RbMgH2F (space group No. 123) | HSE06 | E_f: -1.28 eV/atom
TlAuI2 (space group C2/m), +1% uniaxial strain along [001], other dimensions held | r2SCAN | calculated E_gap: 2.10 eV
Pd2Tl3 (space group P-3m1) | HSE03 | elastic modulus C33: 131.8 GPa | elastic modulus C44: 21.73 GPa | Voigt-Reuss-Hill Poisson ratio ν_VRH: 0.357 | longitudinal sound velocity vl (polycrystalline): 2.815 km/s | shear sound speed (polycrystalline): 1.329 km/s | elastic-constant Debye temperature TD: 158.0 K
ZrNiGe2 (space group No. 129) | r2SCAN | basal-plane resistivity due to electron-phonon scattering at 300 K: 23.55 uOhm cm | c-axis resistivity due to electron-phonon scattering at 300 K: 48.87 uOhm cm | λ: 0.365 | electron mean free path at 300 K: 5.687 nm
β-cristobalite SiO2 (space group I-42d) | r2SCANh | calculated direct gap Eg,dir: 7.432 eV; vs lab value: SiO2 (P42/mnm): optical gap = 8.75 eV (single crystal, 290 K, optical absorption threshold)
Ba2CaAl (space group No. 99) | PBEsol | volume per atom: 40.3 Å3/atom
ordered Cd0.75Hg0.25Pt (space group No. 139), using the Cd3Pt4Zn cell parameters | r2SCAN | mean distance to the closest neighbouring atom: 2.802 angstrom | average distance from the Hg site to its 12 nearest neighbors: 2.860 angstrom
Mo2CrMn3 (space group No. 166), under biaxial strain of -0.5% in the (0001) plane | HSE06 | volume per atom: 12.0 Å3/atom